DFT results

r²SCAN+D3(BJ) run on C7H6N4O (space group P-1) finished: mass per unit volume = 1.460 g/cc, mean nearest-neighbour (NN) spacing = 1.209 Å, unit cell dimension a = 4.085 Å, lattice parameter b = 7.958 Å, unit cell dimension c = 11.79 Å, mean distance between the oxygen site and the 2 closest atoms = 1.378 Å
PBEsol run on CuAu-type NbIr, -2.4% (100) biaxial strain, out-of-plane dimension fixed finished: calculated E_gap = 0.0 eV [experiment: unstrained NbIr (phase not stated): band gap = 0 eV (a metal, no gap)]
r2SCAN run on MgTi2TaO6 (space group R3), -1.6% biaxial strain in the (0001) plane finished: V/N = 10 Å3/atom
HSE06 run on Mn5CoNi (space group R3m), -2% biaxial strain parallel to (0001) finished: density of states within about 0.2 eV of the Fermi energy = 0.777 states/eV per atom, strain energy per atom = 16.95 meV per atom, average in-plane stress (σ_xx + σ_yy)/2 (tensile > 0) = -14.21 GPa
r2SCAN run on CsKNa2Cd4P4 (space group I4mm) (remark: doubtful) finished: orientationally averaged effective hole mass (harmonic average) = 0.566 m0
LDA run on TaCoNiPt (space group F-43m) finished: ΔE_f = -0.3 eV atom⁻¹
M06-SX run on TaPd2Cu (space group P4/mmm) finished: calculated E_gap = 0.0 eV
PET-OMAD-S (machine-learned potential) run on MgHfZnCd (space group I4/mmm) finished: isotropic aggregate V_S = 2.247 km s⁻¹, Debye temperature derived from elastic moduli = 280.6 K
r2SCAN run on Mn4Pd8MgGaBi2 (space group C2/m) finished: ΔE_f = -0.5 eV atom⁻¹
MACE-MPA-0 (machine-learned potential) run on NiAu5 (space group P2/m) finished: B_0 = 141 GPa
PET-MAD-S 1.6+D3(BJ) (machine-learned potential) run on NaLi2AgI4 (space group I-4) finished: V/N = 35 Å3/atom
LDA run on Mn3Si (space group Fm-3m) finished: net magnetization = 0.3 μB per atom
LDA (VWN) run on Fe4Pd3Ni (space group I4/mmm) finished: density of states within about 0.2 eV of the Fermi energy = 0.678 states/eV per atom, spin polarization near the Fermi level = -49.30 %, max. atomic spin moment m_s = 2.790 Bohr magnetons
r2SCAN run on BaYAlO4 (space group I4mm) finished: ΔE_f = -3.4 eV atom⁻¹
rVV10 run on Cl (space group Pbca), at p = 8 GPa (remark: doubtful: it relaxed to a cell whose proportions differ from the given one's by over 8%) finished: V/N = 20 Å3/atom [experiment: Cl (Cmce) at ambient pressure: volume = 28.35 Å³/atom (100 K, diffraction)]
r2SCAN run on BaAs3 (space group C2/m), under uniaxial strain of -1% in the [001] direction finished: longest Ba bond length in the first coordination shell = 3.780 Å, mean strain normal to the load axis = 0.258 %
PBEsol+DMFT run on SnMnCrO6 (space group P312) finished: largest screened d-shell local moment in the paramagnetic phase = 2.907 Bohr magnetons, largest instantaneous d-shell magnetic moment = 3.109 Bohr magnetons
PBEsol run on Ir3Co4 (space group Immm), at p = 9 GPa finished: density of states within about 0.2 eV of the Fermi energy = 1.277 states/eV per atom, spin polarization near the Fermi level = -4.55 %, max. atomic spin moment m_s = 0.963 Bohr magnetons
HSE06 run on Ag2TiN2 (space group P-3m1) finished: B_0 = 150 GPa
r²SCAN+rVV10 run on Ti4CoAg3 (space group P4/mmm) finished: density of states within about 0.2 eV of the Fermi energy = 0.875 states/eV per atom, spin polarization near the Fermi level = 26.06 %, max. atomic spin moment m_s = 1.313 Bohr magnetons
PBEsol run on Ca6Fe2O (space group Fm-3m) finished: net magnetization = 0.5 μB per atom
LDA run on SrPdBi2O6 (space group R3) finished: ΔE_f = -1.7 eV atom⁻¹
SOGGA run on VMoCu14 (space group Imm2), in the unit cell of VMoNi14 finished: density of states within about 0.4 eV of the Fermi energy = 0.573 states/eV per atom, spin polarization near the Fermi level = 7.34 %, max. atomic spin moment m_s = 1.182 Bohr magnetons
r2SCAN run on ScAl3BN5 (space group Cm) finished: ΔE_f = -1.4 eV atom⁻¹